First-principles data

r²SCAN0 run on ordered Mg0.25Cd0.75O [No. 65], P2/m-type ordering (remark: doubtful: it includes the strain energy of another functional's geometry) finished: energy relative to the Cmmm order = 0.003 meV/atom
r²SCAN+D3(BJ) run on Hf2Se3 [No. 12] finished: volume = 22.1 Å³/atom
HSE run on La4Ti3O12 [No. 148], (11-20)-plane biaxial strain: -2% finished: calculated band gap = 4.37 eV [expt.: unstrained La4Ti3O12 (R-3): band gap = 3.9 eV (powder, diffuse reflectance)]
r²SCAN run on BaLu2PdO5 [No. 127], lattice fixed to that of BaLa2PdO5 finished: calculated smallest direct gap = 2.132 eV
HSE run on CuAl8 [No. 139], +2% biaxial strain in (001), no Poisson relaxation finished: density of states within about 0.2 eV of the Fermi level = 0.302 states/eV per atom, mean in-plane stress, positive in tension = 4.101 GPa
GAM run on Xe [No. 225] finished: electron effective mass = 0.45 m_e
r²SCAN run on Ba2ZnAl [No. 44] (remark: doubtful: the k-mesh, or the interpolation on it, may be too coarse) finished: lattice constant a = 4.065 Å, lattice constant b = 5.781 Å, lattice constant c = 11.12 Å
MS1 run on Ni4Au3In3 [No. 10] finished: volume = 16.4 Å³/atom
MS1 run on Mg2MoInO6 [No. 146], (0001)-plane biaxial strain: -1% finished: magnetic moment = 0.10 μB/atom
optPBE-vdW run on Cd3Pb3Se2Te4 [No. 8] finished: calculated smallest direct gap = 1.167 eV
HISS run on VAu2 [No. 71] (remark: not the ground state) finished: calculated band gap = 0.00 eV
PBEsol+DMFT run on TiCuAl [No. 74] finished: calculated band gap = 0.00 eV